[HSE06] triclinic ordered K0.5Na0.5AlTeS in P-1: calculated least direct gap = 3.32 eV, calculated band gap with spin-orbit coupling = 3.15 eV
[HSE06] Al2Te2Se in Cc: calculated least direct gap = 2.95 eV, calculated band gap with spin-orbit coupling = 2.53 eV
[HSE06] monoclinic BiCuW2O8 in P2/c: calculated least direct gap = 2.39 eV, density = 8.15 g/cm³ [experiment: BiCuW2O8 (triclinic, P-1): smallest direct gap 1.97 eV (powder, steady-state photoluminescence)]
[HSE06] BeCdGe2As4 in I-4: calculated least direct gap = 1.10 eV, calculated band gap with spin-orbit coupling = 0.90 eV, density = 5.24 g/cm³, energy above competing phases = 41 meV/atom